We ran r2SCAN on a neutral Rb vacancy (next to 4 As, 2 Cs, 4 Cu and 5 Rb) in CsRb3Cu2As2 [Pm] (32-atom cell) and found that its total magnetization of the cell is 1 μB and its largest local spin magnetic moment μ_spin is 0.053 μB.
When the (110) surface plane of cubic W-Al compound WAl [Fd-3m, #227] (8.8 Å film) is calculated with PBEsol, the specific surface energy is 2.37 J/m^2.
When monoclinic Sr-Au-Pb compound Sr3Au2Pb4 [C2/m, #12] is calculated with HSE06, the V/N is 30.8 Å³/atom.
We ran HSE06 on the (100) surface plane of orthorhombic Ga5N2P2As [Imm2, #44] (5.5 Å film) and found that its ⟨d_NN⟩ is 2.136 Å, its extent of the slab's atomic coordinates along the surface normal is 4.467 Å and its minimum interatomic distance is 1.945 Å.
We ran PBEsol on a neutral Sn vacancy (next to 2 Cu and 6 Ni) in AgCuNiSn [R-3m] (32-atom cell) and found that its density of electronic states g(E) within roughly 0.4 eV on either side of the Fermi level is 0.439 states/eV per atom.
We ran HSE06 on a (001) thin film of Mg-Y-Pd compound MgYPd (about 13 Å thick (on the ordered crystal's own axes), with Lu for the outermost Y) and found that its calculated electronic band gap is 0.00 eV.
We ran LDA on monoclinic potassium calcium selenide K8CaSe9 [Cm, #8] (far pair) and found that its calculated largest eigenvalue gap in the neighborhood of the Fermi level is 0.332 eV and its calculated gap between the highest occupied and lowest unoccupied levels is 0.332 eV.
We ran HSE06 on a neutral magnesium-site vacancy in tetragonal potassium magnesium tin telluride K2MgSnTe4 [I-42m, #121] (32-atom cell) (remark: doubtful) and found that its total magnetization of the cell is 2 μB.
When a neutral nitrogen interstitial in triclinic Sc6SbAs3S2 [P-1, #2] (36-atom cell, from the pure elements) is calculated with PET-MAD-S 1.6 (machine-learned potential), the formation enthalpy is 0.29 eV.
When the (010) surface plane of monoclinic InBi2S4Cl [C2/m, #12] (5.8 Å film) is calculated with LDA, the E_vac − E_VBM is 5.56 eV.
As measured, TiNi (P21/m) has a = 2.88, b = 4.115, c = 4.654 Å (B19' monoclinic martensite, 100 K, synchrotron powder XRD, on the paper's own axes) and a density of 6.45 g/cm³ (martensite, typical value for wire). When B19′ TiNi is calculated with PBEsol, the a is 2.883 Å, the unit-cell parameter b is 3.969 Å, the lattice parameter c is 4.858 Å, the ρ is 6.659 g/cm^3, the ⟨d_NN⟩ is 2.511 Å and the lattice angle β of the conventional cell is 107.1 deg.
When InGaNAs [R3m] is calculated with PET-OMat-S (machine-learned potential), the V/N is 19.8 Å³/atom.
When CrB2 (P6/mmm) is measured, the ordered moment is 0.5 μB (hexagonal C32 (AlB2-type), single crystal, for Cr, neutron scattering). We ran LDA on AlB2-type chromium diboride and found that its density of electronic states g(E) within roughly 0.4 eV on either side of the Fermi level is 0.749 states/eV per atom, its spin polarization P close to the Fermi level is 42.97 % and its largest local spin magnetic moment μ_spin is 0.964 μB.
When the (11-20) surface plane of rhombohedral Na-Li-Ca-Bi compound Na2Li2CaBi2 [R-3m, #166] (4.9 Å film) is calculated with HSE12, the conduction band minimum below the vacuum level is 2.54 eV.
We ran PBEsol on tin incorporated on the indium sublattice (site 2 of 3) in orthorhombic Pt-In compound PtIn5 [Fmmm, #69] (1 in 20) and found that its density of electronic states g(E) within roughly 0.4 eV on either side of the Fermi level is 0.288 states/eV per atom.
In experiments on NpOSe (P4/nmm), the volume is 17.31 Å³/atom (100 K, diffraction). We ran MACE-MPA-0 (machine-learned potential) on NpOSe [P4/nmm] and found that its V/N is 17.4 Å³/atom.
We ran PBEsol on P substituting for O (3-fold site) in beta-B2O3 [Cmc21] (1 in 18) (remark: doubtful: the cell isn't fully relaxed) and found that its total magnetization of the cell is 1 μB and its largest local spin magnetic moment μ_spin is 0.300 μB.
We ran vdW-DF3-opt1 on the (010) surface plane of monoclinic Y3GeTe2 [C2/m, #12] (19.0 Å film) and found that its density of electronic states g(E) within roughly 0.2 eV on either side of the Fermi level is 0.418 states/eV per atom.
We ran WC on the (11-20) surface plane of trigonal zirconium titanium platinum silicide ZrTi2Pt3Si3 [P3m1, #156] (4.2 Å film) and found that its E_vac − E_F is 3.50 eV.
We ran PBEsol+DMFT on vanadium incorporated on the silicon sublattice (site 1 of 3) in hexagonal SiGe [P6_3mc, #186] (1 in 18) and found that its largest persistent d-electron local moment in the paramagnet is 2.809 μB and its maximum instantaneous local moment of a d shell is 3.149 μB.
When orthorhombic vanadium titanium molybdenum oxide V2TiMoO8 [Immm, #71] is calculated with HSE06, the density of electronic states g(E) within roughly 0.4 eV on either side of the Fermi level is 0.044 states/eV per atom, the spin polarization P close to the Fermi level is 99.93 % and the largest local spin magnetic moment μ_spin is 1.248 μB.
When hexagonal Co-Ni compound Co5Ni [P-62m, #189] is calculated with PBEsol, the magnetic moment is 1.43 Bohr magnetons per atom.
When the (110) surface plane of tetragonal Mg-Zn compound Mg5Zn [P4/mmm, #123] (8.9 Å film) is calculated with rev-vdW-DF2, the E_vac − E_F is 4.05 eV.
When the (10-10) surface plane of hexagonal hafnium gallium nitride Hf2GaN [P6_3/mmc, #194] (5.5 Å film) is calculated with rev-vdW-DF2, the E_vac − E_F is 4.33 eV.